First-principles data

Dy2CdGe2 in P4/mbm
functional: r2SCAN
resistivity ρ at 300 K: 41.0 uOhm cm

nickel platinum sulfide (NiPtS<sub>2</sub>) in Pmmm, No. 47, (011) facet, treated as non-magnetic
functional: r2SCAN
WF: 5.26 eV

chalcopyrite InAlAs2 in I-42d
functional: r²SCANh
net magnetization: 0.00 μ_B/atom

ordered Mg<sub>0.25</sub>Hg<sub>0.75</sub>As<sub>4</sub> in P-1, No. 2
functional: r2SCAN
crystal density: 6.01 g/cm³
E<sub>coh</sub>: 2.48 eV/atom

lead indium sulfide (PbIn<sub>2</sub>S<sub>4</sub>) in Pnma, No. 62
functional: r2SCAN
mean atomic volume: 22.6 Å3/atom
experimental value: volume = 22.13 Å³/atom (diffraction)

NiSiO3 in C2/c, (100) surface
functional: r²SCAN+U
E<sub>surf</sub>: 1.30 J/m^2

ordered Hg<sub>0.4</sub>Zn<sub>0.6</sub>Se in C2, No. 5
functional: r²SCAN+rVV10
bulk modulus K: 62 GPa

NH4Br in P-43m
functional: rev-vdW-DF2
mean atomic volume: 10.7 Å3/atom
experimental value: volume = 10.67 Å³/atom (diffraction)

Sr2HgAs2 in Cmc21, temperature: 300, mass of: Hg, mass: 112.4
functional: Boltzmann equation in r²SCAN+rVV10, with Hg's mass set to 112.4
coherence fraction κ<sub>C</sub>/(κ<sub>P</sub> + κ<sub>C</sub>) at room temperature from r2SCAN BTE calculations with one element's mass modified: 11.15 %
four-phonon scattering fraction for heat-carrying modes at room temperature from the Boltzmann transport equation with r2SCAN and an altered atomic mass for one element: 7.2 %
mean free path Λ<sub>50</sub> at which the normalized cumulative κ<sub>lat</sub> reaches 0.5 (r²SCAN BTE, one element's mass modified, T = 300 K): 27.7 nm
a-axis lattice thermal conductivity κ<sub>lat</sub> at room temperature with mass substitution on one element (r2SCAN, phonon BTE): 1.84 W m⁻¹ K⁻¹
κ<sub>l</sub>,b (300 K, BTE, r2SCAN, mass substitution on one element): 1.00 W m⁻¹ K⁻¹
c-axis lattice thermal conductivity at room temperature from the Boltzmann transport equation in r2SCAN with the atomic mass of one element altered: 1.31 W m⁻¹ K⁻¹

F<sub>24</sub>H<sub>4</sub>NRhZn<sub>4</sub>Zr<sub>3</sub> in P1, No. 1
functional: r²SCAN+rVV10
net magnetization: 0.00 μ_B/atom

pyrite-type N<sub>2</sub>Si
functional: r2SCAN
mean atomic volume: 7.3 Å3/atom

AlAsO<sub>6</sub>Sn(11-22) surface in P312, No. 149
functional: r2SCAN
E<sub>surf</sub>: 1.59 J/m^2

zinc arsenide (ZnAs<sub>2</sub>) in C2/c, No. 15
functional: r2SCAN
net magnetization: 0.00 μ_B/atom

AsGeMo in Cm, No. 8
functional: HSE06
decomposition energy (negative if stable): 38 meV/atom

lithium vanadium oxide (LiVO<sub>3</sub>) in P2<sub>1</sub>/c, No. 14
functional: r2SCAN
mean atomic volume: 11.8 Å3/atom

potassium barium copper oxide (K<sub>7</sub>Ba<sub>5</sub>Cu<sub>7</sub>O<sub>12</sub>) in Cm, No. 8, temperature: 300
functional: HSE06
κ<sub>L</sub> along the highest-κ<sub>L</sub> direction (BTE, HSE06, 300 K): 1.45 W m⁻¹ K⁻¹
directionally averaged lattice thermal conductivity κ<sub>L</sub> of the isotopically pure crystal at room temperature from the HSE06 phonon BTE: 1.37 W m⁻¹ K⁻¹
four-phonon scattering fraction for heat-carrying phonons at room temperature (BTE, HSE06): 10.5 %
cutoff MFP giving half of the total lattice thermal conductivity at room temperature by the BTE with the HSE06 hybrid functional: 47.3 nm
κ<sub>L</sub> along a at room temperature (HSE06, BTE): 1.31 W m⁻¹ K⁻¹
κ<sub>lat</sub> along the b axis at room temperature from the phonon Boltzmann equation in HSE06: 1.34 W m⁻¹ K⁻¹